Crystal & Space group & System & Method & Remark & Result & experiment \\
\hline
ZnTe (zinc telluride) & - & -1% biaxial strain in the (001) plane & PBE+D3 & - & calculated band gap E$_{g}$ 1.3 eV & unstrained ZnTe (F-43m): band gap = 2.26 eV \\
CuAlS$_{2}$ (copper aluminum disulfide) & Amm2, No. 38 & - & rev-vdW-DF2 & - & density of states within about 0.2 eV of the Fermi energy 0.167 states/eV per atom; Fermi-surface average of v$_{F}$ 8.501 10⁵ m/s & - \\
Zr4NbN5 & R-3m & - & SCAN & - & density of states within about 0.2 eV of the Fermi energy 0.366 states/eV per atom & - \\
In6P5As & Cm & - & PBE & - & atomic volume 27 Å3/atom & - \\
Al$_{2}$NiRu & P4/mmm, No. 123 & -0.8% uniaxial strain along [001] & PET-OMat-S (machine-learned potential) & without LO-TO splitting & highest phonon wavenumber at q = 0 (without LO–TO splitting) 390 1/cm & - \\
TlAgHfMg & F-43m, No. 216 & - & PET-OMat-S (machine-learned potential) & - & polycrystalline shear modulus in the Voigt-Reuss-Hill approximation 20.96 GPa; polycrystalline Young's modulus (Hill) 57.51 GPa; stiffness matrix element C11 88.06 GPa; stiffness matrix element C12 68.11 GPa; stiffness matrix element C44 34.28 GPa; Voigt-Reuss-Hill Poisson ratio ν$_{VRH}$ 0.372 & - \\
NiPd$_{2}$IrSi$_{4}$ & Pm, No. 6 & - & PET-OMat-S (machine-learned potential) & - & lowest q = 0 optical phonon frequency ν$_{opt}$ (minus sign if imaginary) 92.35 1/cm & - \\
SnGeSiO$_{6}$ & P2, No. 3 & - & LDA & doubtful & directional harmonic mean hole mass ⟨1/m$_{h}$*⟩⁻¹ 2.881 m₀ & - \\
NbTi$_{4}$N$_{5}$ & R-3m, No. 166 & - & GFN1-xTB (tight binding) & - & polycrystalline shear modulus in the Voigt-Reuss-Hill approximation 110.5 GPa; polycrystalline Young's modulus (Hill) 286.2 GPa; stiffness matrix element C11 407.4 GPa; stiffness matrix element C12 160.5 GPa; stiffness matrix element C13 152.9 GPa; stiffness matrix element C33 351.2 GPa & - \\
alpha-cristobalite silica & P4$_{1}$2$_{1}$2, No. 92 & +3% biaxial strain in the (110) plane & Tersoff (force field) & - & energy relative to the unstrained structure 6.099 meV/atom; avg. in-plane stress (+ = tension) 2.153 GPa & - \\
NiVBa$_{2}$O$_{6}$ & P4/mmm, No. 123 & - & PET-OMat-S (machine-learned potential) & without LO-TO splitting & highest phonon wavenumber at q = 0 (without LO–TO splitting) 603 1/cm & - \\
TiSiO$_{4}$ (titanium orthosilicate) & F-43m, No. 216 & on the lattice of HfSiO4 & PBE0 & - & calculated band gap E$_{g}$ 5.7 eV & - \\
ordered MgS$_{0.2}$Se$_{0.6}$Te$_{0.2}$ & Imm2, No. 44 & - & r2SCAN & - & calculated band gap E$_{g}$ 2.4 eV & - \\
Sb3AsSe3 & R3m & - & PBEsol & - & calculated band gap E$_{g}$ 0.9 eV & - \\
SnZrCl$_{6}$ & P-31m, No. 162 & - & optB88-vdW & - & lowest q = 0 optical phonon frequency ν$_{opt}$ (minus sign if imaginary) 28.33 1/cm & - \\
NiPt$_{2}$Pd$_{3}$Si$_{3}$ & Pm, No. 6 & - & vdW-DF-C09 & - & density of states within about 0.2 eV of the Fermi energy 0.211 states/eV per atom & - \\